DFT results

| Compound | Symmetry | System | experiment | Theory | Result |
|---|---|---|---|---|---|
| Rb4HgNi3F12 | #166 | - | - | PBE+U | lattice parameter a 6.145 Å; cell parameter along the c axis 30.66 Å |
| hcp Ag | #194 | - | a = 2.93, c = 4.79 Å (diffraction); Ag (cubic close-packed, Fm-3m): density 10.5 g/cm³ | PBEsol | lattice parameter a 2.871 Å; cell parameter along the c axis 4.679 Å; D_calc 10.73 g/cm^3; mean nearest-neighbour distance 2.867 Å; minimum first-shell distance around Ag 2.867 Å; longest center-to-vertex distance in the Ag coordination polyhedron 2.871 Å |
| ordered Sn1.5Ge1.5N4 | #174 | +3% (0001) biaxial strain | - | PBE | lattice parameter a 8.767 Å; cell parameter along the c axis 3.245 Å; D_calc 5.274 g/cm^3; mean nearest-neighbour distance 1.935 Å; minimum first-shell distance around Sn 2.033 Å; longest center-to-vertex distance in the Sn coordination polyhedron 2.121 Å |
| Cu2PbSnTe4 | #82 | - | - | PBEsol | lattice parameter a 6.376 Å; cell parameter along the c axis 12.54 Å; D_calc 6.277 g/cm^3; mean nearest-neighbour distance 2.652 Å |
| PdO2 | I41/amd | -1.5% uniaxial strain along [001] | unstrained PdO2 (rutile, P42/mnm): density 7.44 g/cm³ (powder, pycnometric) | PBE | lattice parameter a 3.989 Å; cell parameter along the c axis 9.623 Å; D_calc 6.004 g/cm^3; mean nearest-neighbour distance 1.977 Å; minimum first-shell distance around O 1.977 Å; longest center-to-vertex distance in the O coordination polyhedron 2.040 Å |
| ordered Mg0.2Zn0.8O | #119 | - | - | r²SCAN | lattice parameter a 3.228 Å; cell parameter along the c axis 22.75 Å; D_calc 5.126 g/cm^3; mean nearest-neighbour distance 1.972 Å; minimum first-shell distance around O 1.961 Å; longest center-to-vertex distance in the O coordination polyhedron 1.981 Å |
| alpha-quartz SiO2 | P3121 | +1.5% biaxial strain in the (0001) plane | SiO2 (low quartz, P3121): a = 4.914, c = 5.406 Å (298 K, synthetic, containing Li and Al in solid solution); unstrained SiO2 (β-quartz (low-temperature form, trigonal), P3121): density 2.65 g/cm³ (293 K) | PBE | lattice parameter a 5.098 Å; cell parameter along the c axis 5.500 Å; D_calc 2.418 g/cm^3; mean nearest-neighbour distance 1.637 Å; minimum first-shell distance around O 1.637 Å; longest center-to-vertex distance in the O coordination polyhedron 1.639 Å |
| MgSnN2 | #160 | - | - | r²SCAN | lattice parameter a 3.407 Å; cell parameter along the c axis 16.78 Å; D_calc 5.051 g/cm^3; mean nearest-neighbour distance 2.047 Å |
| Ba2WCrO6 | #139 | - | - | PBE+U | lattice parameter a 5.957 Å; cell parameter along the c axis 8.046 Å |
| ZnSiN2 | R3m | - | - | PBE | lattice parameter a 3.089 Å; cell parameter along the c axis 15.67 Å; D_calc 4.673 g/cm^3; mean nearest-neighbour distance 1.793 Å |
| HfTiS4 | P-3m1 | +2% biaxial strain in the (0001) plane | - | r2SCAN+D3(BJ) | lattice parameter a 3.593 Å; cell parameter along the c axis 11.43 Å; D_calc 4.607 g/cm^3; mean nearest-neighbour distance 2.495 Å; minimum first-shell distance around Hf 2.528 Å; longest center-to-vertex distance in the Hf coordination polyhedron 2.528 Å |
| ordered Ga0.5Al0.5P | #115 | - | - | PBEsol | lattice parameter a 3.859 Å; cell parameter along the c axis 5.450 Å; D_calc 3.246 g/cm^3; mean nearest-neighbour distance 2.361 Å; minimum first-shell distance around Ga 2.361 Å; longest center-to-vertex distance in the Ga coordination polyhedron 2.361 Å |